Task: estimate the HSE06 hybrid DFT result for Cd2GeTe4 in I-4.
Answer: volume 34 Å³ per atom

Task: estimate the GGA-PBEsol result for B7P2As3Sb2 in R3m (+2.4% biaxial strain in the (11-20) plane).
Answer: volume 15 Å³ per atom

Task: estimate the AM05 result for delafossite CuAlO2 in R-3m (+1% uniaxial strain along [0001]).
Answer: volume 10 Å³ per atom
In experiments on unstrained CuAlO2 (R-3m), the volume is 10.04 Å³/atom (diffraction).

Q: What does BEEF-vdW give for ordered WSi0.75Ge1.25 in Imm2 (at 5 GPa)?
A: The volume is 14 Å³ per atom.

Q: What does GGA-PBEsol give for CaCs2I2Cl2 in I4/mmm?
A: The volume is 45 Å³ per atom.

Q: What does WC give for PtRuO4 in Cmmm (at 4 GPa)?
A: The volume is 10 Å³ per atom.

Task: estimate the r2SCAN meta-GGA result for Zn3PtY3Si2 in P-62m.
Answer: volume 19 Å³ per atom

Task: estimate the GGA-PBEsol result for K2PbBiSb in Ima2.
Answer: volume 42 Å³ per atom

Q: What does rVV10 give for HgB2C8N8 in P-3m1 (+3% biaxial strain in the (0001) plane)?
A: The volume is 17 Å³ per atom.

Q: What does PET-OMat-S (machine-learned potential) give for Zn4Mg3S7 in R3m?
A: The volume is 21 Å³ per atom.

Q: What does r2SCAN meta-GGA give for NiCu2W in P4/mmm?
A: The volume is 13 Å³ per atom.

Q: What does HSE06 hybrid DFT give for Ga2InNSb2 in Cm?
A: The volume is 23 Å³ per atom.

Task: estimate the GGA-PBEsol result for Ga2Ru in P4/mmm.
Answer: volume 17 Å³ per atom

Q: What does rMS-RPBEl give for InCa3O in Pm-3m (at 4 GPa)?
A: The volume is 22 Å³ per atom.

Task: estimate the PET-OMat-S+D3(BJ) (machine-learned potential) result for GeBiTe3 in R-3 (+1.5% uniaxial strain along [1-100]).
Answer: volume 32 Å³ per atom

Q: What does MS2 give for TaGe in Fm-3m?
A: The volume is 17 Å³ per atom.